First-principles data

| crystal | space group | system | experimental value | functional | remark | result |
|---|---|---|---|---|---|---|
| La5BaTe8 | I-4 | - | - | DFT (PBEsol) | - | cell volume per atom 32 Å³/atom |
| TiSOCl6 | P-1 | (001) plane strained biaxially by -1% | - | r2SCAN+D3(BJ) | - | cell volume per atom 24 Å³/atom |
| SrCaO2 | R-3m | +2% biaxial strain in the (0001) plane | - | hybrid DFT (HSE06) | - | lattice parameter a 3.596 Å; cell parameter along the c axis 17.12 Å; theoretical density 4.149 g/cm^3; average nearest-neighbor distance ⟨dNN⟩ 2.498 Å; shortest Sr–X distance (X in the first shell) 2.563 Å; maximum first-shell Sr–neighbour separation r_max 2.563 Å |
| Ni3MnS4 | P-43m | - | - | PET-OMat-S (machine-learned potential) | - | bulk elastic modulus 50 GPa |
| Ni4PdCo3 | Pmm2 | - | - | hybrid DFT (HSE06) | - | near-Fermi-level density of states (DOS, window half-width ≈ 0.2 eV) 0.336 states/eV per atom; spin polarization near the Fermi level -33.10 %; largest local spin magnetic moment μ_spin 2.158 μ_B |
| TiFeN | P4/nmm | spins up-down-up-down | - | DFT (r2SCAN) | - | calculated energy band gap 0.0 eV |
| CuPtBa2Sb2 | P-6m2 | - | - | DFT (LDA) | - | near-Fermi-level density of states (DOS, window half-width ≈ 0.2 eV) 0.456 states/eV per atom |
| Au4CaSb2 | R-3m | - | - | r2SCAN+rVV10 | doubtful: it includes the strain energy of another functional's geometry | formation energy -0.3 eV per atom |
| Ni2UGe2 | I4/mmm | - | volume 15.96 Å³/atom (diffraction) | DFT (PBEsol) | - | cell volume per atom 15 Å³/atom |
| IrV3N | Pm-3m | - | - | DFT (LDA) | - | formation energy -0.9 eV per atom |
| KIF6 | R-3m | - | - | DFT (r2SCAN) | - | median of the energy distribution of optical transitions 8.446 eV |
| CrZrAs | Pnma | - | - | MACE-MPA-0 (machine-learned potential) | - | cell volume per atom 16 Å³/atom |
| GaHgCsF6 | P312 | +3% [11-20]/[1-100] shear strain | - | DFT (PBEsol) | - | ΔE vs. the undeformed cell 0.474 meV/atom; shear component of the stress tensor 0.242 GPa |
| MnNi6Ga | P-6m2 | - | - | DFT (r2SCAN) | - | lattice parameter a 5.029 Å; cell parameter along the c axis 4.081 Å; theoretical density 8.858 g/cm^3; average nearest-neighbor distance ⟨dNN⟩ 2.482 Å |
| Al3Ti5 | I4/mcm | - | - | DFT (r2SCAN) | - | net magnetization 0.4 μB per atom |
| Te2SeSO8 | Cm | [010] axis strained uniaxially by -0.5% | - | TASK | - | conduction-band effective mass 0.63 m_0 |